DFT results

K2CeMnO4 (P2/m) by r²SCAN+U -> CBM effective mass 27.00 m_e
Ca2Cu15Al2 (No. 166) by DFT-r2SCAN -> intensity reflection coefficient at 450 nm 62 %, intensity reflection coefficient at 550 nm 68 %, intensity reflection coefficient at 633 nm 72 %, intensity reflection coefficient at 650 nm 74 %
Ta4Nb2C3P3 (No. 15) by DFT-r2SCAN -> density of electronic states at ε_F 0.30 per eV per atom
Fe6PdPt5 (Immm) by DFT-r2SCAN -> avg. Bader vol. (Fe) 10.2 Å3, avg. Bader vol. (Pd) 15.5 Å3, avg. Bader vol. (Pt) 17.9 Å3
ammonium beryllium phosphate (NH4BePO4) (No. 33) by DFT-r2SCAN -> shear modulus of elasticity 39.2 GPa, elastic modulus (E) 98.7 GPa, Poisson ratio (ν) 0.26, volumetric mass density 2.19 g/cm^3, K 68.2 GPa, Ranganathan–Ostoja-Starzewski anisotropy index 0.87
VWO4 (No. 33) by r²SCAN+U -> onset of opposite-spin states below the top of the valence band 2.78 eV, spin splitting between the conduction band edges 0.74 eV
Sr2Pd3Zn4Al (No. 115) by DFT-r2SCAN -> E_f -0.5 eV/atom
FrAgS (No. 63) by r²SCAN+rVV10 -> average volume per atom 34 Å³/atom
Ti6CuBi2 (P-62m) by DFT-r2SCAN (remark: With all its spins parallel, the crystal lies 7.7 meV per spin above this order in r2SCAN, which is far less than in the model. So its spins don't follow the model, and none of these values can be relied on) -> Weiss constant θ -146 K
Pd5Sn (C2/m) by DFT-r2SCAN -> stiffness matrix element C46 -9.5 GPa
KTP-type rubidium titanyl arsenate by DFT-HSE06 -> calculated E_g 4.8 eV
CsSmMo2O8 (No. 164) by DFT-r2SCAN (remark: 4f levels left out) -> calculated minimum direct band gap 4.54 eV
Pr3Si2S8Cl (No. 15) by DFT-r2SCAN -> average volume per atom 24 Å³/atom; vs experimental value: volume 23.02 Å³/atom (diffraction)
Ac2OsO6 (No. 14) by DFT-HSE06 -> calculated minimum direct band gap 1.57 eV
YFe4Sb2 (No. 136) by DFT-r2SCAN -> avg. Bader vol. (Y) 16.3 Å3, avg. Bader vol. (Fe) 13.5 Å3, avg. Bader vol. (Sb) 26.9 Å3
AsTeS3 (P21/c) by r²SCAN+rVV10 -> E_f 0.0 eV/atom
Cu2HfGa (No. 194) by DFT-r2SCAN -> maximum ρλ over the transport axes 16.9 ×10⁻¹⁶ Ω m²
Ba2YGeS5 (No. 36) by r²SCAN+rVV10 -> B_0 46 GPa
ScCu5Ga7 (Imm2) by DFT-r2SCAN (remark: metallic, and in good metals electrons carry most of the heat) -> K/μ 1.97, longitudinal sound velocity v_L 4.99 km s⁻¹, transverse sound velocity 2.74 km s⁻¹, Debye sound velocity v_D 3.06 km s⁻¹, θ_D 374 K, minimum lattice thermal conductivity 0.99 W/m-K
Ca2Au3Ga4Al (No. 115) by DFT-r2SCAN -> unscreened intraband plasma energy 5.85 eV, smallest principal Drude plasma energy ħω_p 5.14 eV, lowest-energy plasmon 12.75 eV, localized surface plasmon resonance quality factor −ε_1/ε_2 at 633 nm 0.30, solar absorptance at zero transmittance 33 %, VLT (10 nm film) 33 %
Ti4VRu3 (No. 47) by DFT-r2SCAN -> average volume per atom 15 Å³/atom
Sr3Ag2Sc2O5S2 (No. 139) by DFT-HSE06 -> calculated E_g 2.5 eV
GdCrO4 (I4122) by r²SCAN+U -> Curie point temperature 43 K, magnetic ordering temperature in the mean-field approximation 59 K, Weiss constant θ 3.4 K, bandwidth of the spin-wave dispersion 62 meV, spin wave stiffness parameter D_sw 16 meV Å², exchange stiffness coefficient 0.61 pJ/m; vs experimental value: GdCrO4 (I41/amd): Curie temperature 21.3 K (for Cr, of the Cr moments, by magnetisation and heat capacity), Curie-Weiss temperature 21.2 K (fitted between 30 K and room temperature, from the magnetic susceptibility, on a powder)
BaNdSn2S6 (Pmc21) by DFT-r2SCAN -> m*_DOS (electrons) 0.31 m_e, effective density of states at the conduction band edge at 300 K 4.4e+18 per cm³, energy separation between the two lowest conduction bands 0.35 eV, hole effective mass 4.9 m_e, hole density-of-states effective mass 3.9 m_e, effective density of states at the valence band edge at 300 K 2e+20 per cm³